r²SCAN gives CsAgBiF₆ [No. 1] a V/N of 18.6 Å³/atom.
r²SCAN predicts that Cu₇P₁₂S₉Cl₇ [No. 186] has a V/N of 21.3 Å³/atom.
r²SCAN gives Mg₇In₆ [No. 166] a V/N of 23.8 Å³/atom.
r²SCAN predicts that CuAlSi [No. 216] has a V/N of 14.8 Å³/atom.
r2SCAN+rVV10 gives C6H9BrINO [P21/c] a V/N of 11.9 Å³/atom. As measured, it has a volume of 12.40 Å³/atom (200 K, diffraction).
r²SCAN gives Ni₃PdSe₆ [No. 146] a V/N of 18.2 Å³/atom.
r2SCAN+rVV10 predicts that W₃MoSe₄S₄ [No. 156] has a V/N of 19.3 Å³/atom.
r²SCAN predicts that W₃FeB₃ [No. 63] has a V/N of 10.3 Å³/atom.